First-principles data

Formula  Symmetry  Case  Theory  Remark  Result  measured
tetragonal lanthanum bismuth aluminum oxide (LaBiAl2O6)  P4/nbm  -  HSEsol  doubtful: it includes the strain energy of another functional's geometry  energy per atom referenced to the I-42m atomic arrangement 2.631 meV atom⁻¹  -
monoclinic Ru-Rh compound Ru3Rh2  C2/m  -  DFT (PBE)  -  minimum first-shell distance around Ru 2.597 Å; longest Ru bond length in the first coordination shell 2.762 Å  -
tetragonal molybdenum titanium nitride (MoTiN2)  P4/mmm  -  PBEsol+SOC  doubtful  density of states N(E) averaged over approximately EF ± 0.2 eV 0.579 states/eV per atom  -
cubic SbO2  Fm-3m  -  SevenNet-l3i5 (machine-learned potential)  -  volume 12 Å^3/atom  SbO2 (Pna21): volume = 12.81 Å³/atom (diffraction)
KF  Fm-3m  -  DFT (PBE)  -  volume 20 Å^3/atom  volume = 19.11 Å³/atom (diffraction)
hexagonal Zr-Ti compound ZrTi5  P-6m2  under 20 GPa pressure  DFT (PBEsol)  -  unit-cell parameter a 2.803 Å; lattice constant c 13.54 Å; ρ 5.957 g/cc; mean nearest-neighbour distance 2.718 Å; minimum first-shell distance around Zr 2.803 Å; longest Zr bond length in the first coordination shell 2.919 Å  -
tetragonal CoCuYBaO5  P4mm  +1% [100] uniaxial strain  DFT (PBEsol)  doubtful  density of states N(E) averaged over approximately EF ± 0.2 eV 0.395 states/eV per atom; spin polarisation of the electronic states near the Fermi level -32.74 %  -
wurtzite MgO  P63mc  +2% biaxial strain in the (10-10) plane  HSE06@PBE  -  calculated direct gap Eg,dir 4.930 eV  unstrained MgO (Fm-3m): band gap = 7.8 eV (direct)
Hf4CN3  C2/m  C2/m order with 42% unlike pairs  r2SCAN meta-GGA  -  density of states N(E) averaged over approximately EF ± 0.4 eV 0.243 states/eV per atom; ΔE relative to the C2/m ordered structure (46% unlike pairs) 6.504 meV atom⁻¹  -
InAlSb2  P3m1  +1% biaxial strain in the (0001) plane  DFT (PBEsol)  -  strain energy per atom 2.015 meV atom⁻¹; half-trace of the in-plane stress tensor (compression negative) 1.002 GPa  -
monoclinic scandium oxide (Sc2O3)  C2/m  -3.6% [001] uniaxial strain  DFT (PBEsol)  -  average electron effective mass 2.94 m₀  -
tetragonal ZnGe4S5  I4/mmm  under 6 GPa pressure  r2SCAN+rVV10  -  calculated Eg 0.0 eV  -